Calculated properties

In experiments on Bi2Te3 (R-3m), the ionisation energy is 5.3 eV (photoemission threshold). When a 2D slab of bismuth(III) telluride in R-3m (1L nanosheet) is calculated with LDA, the VBM depth below vacuum is 5.52 eV.

When neutral interstitial molybdenum in Mo2SBr2 in Cmcm (relative to the pure elements, supercell of 30 atoms) is calculated with optB88-vdW (remark: doubtful: it includes the strain energy of another functional's geometry), the formation enthalpy is 3.59 eV.

When the (111) surface of L12 Ni3Fe in Pm-3m (4.0 Å film) is calculated with SevenNet-l3i5 (machine-learned potential), the surface energy γ is 1.71 J/m2.

When AuPd in R-3m (-0.5% biaxial epitaxial strain on (0001), i.e. {111} referred to the cubic parent cell) is calculated with PBE (remark: doubtful), the density of states within about 0.4 eV of the Fermi energy is 0.612 states/eV per atom.

When a neutral vacant germanium site (site 8 of 8) in SnSi3Ge4 in Cm (relative to the pure elements, supercell of 48 atoms) is calculated with vdW-DF-cx (remark: doubtful: it includes the strain energy of another functional's geometry), the formation enthalpy is 0.00 eV.

When a sheet of 3R-NbS2 in R3m (3 layers) is calculated with r²SCAN (remark: doubtful: the result may have an error that comes from the set-up or the analysis), the E_vac − E_F is 6.24 eV.

We ran PBEsol on a neutral vacant potassium site in FeKSe2 in C2 (32-atom supercell) (remark: doubtful) and found that its net spin magnetic moment per cell is 0.097 μB and its largest local spin magnetic moment μ_spin is 2.555 μB.

We ran MS2 on the (10-10) facet of LiC6 in P6/mmm (thickness t = 7.5 Å) and found that its E_vac − E_F is 5.70 eV.

When Sb substituting for Si (site 1 of 2) in Ge3Si2C in P3m1 (1 in 8) is calculated with PBE, the density of states within about 0.4 eV of the Fermi energy is 0.165 states/eV per atom.

We ran mBJ on Sb substituting for Zn in defect chalcopyrite ZnGa2S4 in I-4 (1 in 5) and found that its net spin magnetic moment per cell is 1 μB and its largest local spin magnetic moment μ_spin is 0.291 μB.

We ran PET-OMat-S (machine-learned potential) on the (100) facet of MoW2 in C2/m (thickness t = 14.3 Å) and found that its surface energy γ is 3.53 J/m2.

We ran LDA on the (11-20) surface of Zr2IrAuSn2 in R3m (6.8 Å film) and found that its E_vac − E_F is 4.51 eV.

We ran LDA on a sheet of ZrSSe in P3m1 (4 layers) (remark: doubtful) and found that its VBM depth below vacuum is 5.81 eV.

When the (100) surface of CeFeCoGe2 in I-4m2 (8.0 Å film) is calculated with PBEsol (remark: doubtful), the nearest-neighbor distance averaged over all atoms is 2.322 Å, the slab thickness d between the centres of the outermost atoms is 6.513 Å and the closest atom–atom distance is 2.247 Å.

We ran PBEsol on In2AuSb2 in P2/c and found that its calculated electronic band gap is 0.00 eV.

When the (11-20) surface of TaW2MoN4 in P3m1 (7.2 Å film) is calculated with r²SCAN, the E_vac − E_F is 4.39 eV.

When TiV2HfO8 in Cmm2 is calculated with PBEsol+U, the net magnetic moment μ is 0.17 μ_B/atom.

We ran PBE+D3(BJ) on a 2D slab of Ga3Se2S in Cm (N = 2 layers) and found that its cleaving energy is 0.31 J/m2.

When MoTe2 (P21/m) is measured, the formation enthalpy is -84 kJ/mol (powder, 298.15 K, quoted from O'Hare and Hope). When 1T'-molybdenum ditelluride is calculated with LDA (remark: doubtful: it includes the strain energy of another functional's geometry), the ΔH_f is -0.28 eV per atom.

We ran LDA on a (100) film of TiSi (about 10 Å thick, with V for the outermost Si) and found that its E_vac − E_F is 4.05 eV.

We ran SevenNet-l3i5 (machine-learned potential) on the (11-20) surface of ZnSiPAs in R3m (5.8 Å film) and found that its surface energy γ is 0.31 J/m2.

When the (11-20) surface of CoAg in P-6m2 (5.3 Å film) is calculated with PBEsol, the E_vac − E_F is 4.39 eV.

Experimentally, LiCl (Fm-3m) has a band gap of 9.5 eV (rock-salt, approximate). We ran PBEsol on rocksalt lithium chloride and found that its calculated electronic band gap is 6.35 eV.

When lithium aluminum disulfide in R3m is calculated with MACE-MPA-0 (machine-learned potential), the average volume per atom is 20.1 Å3/atom.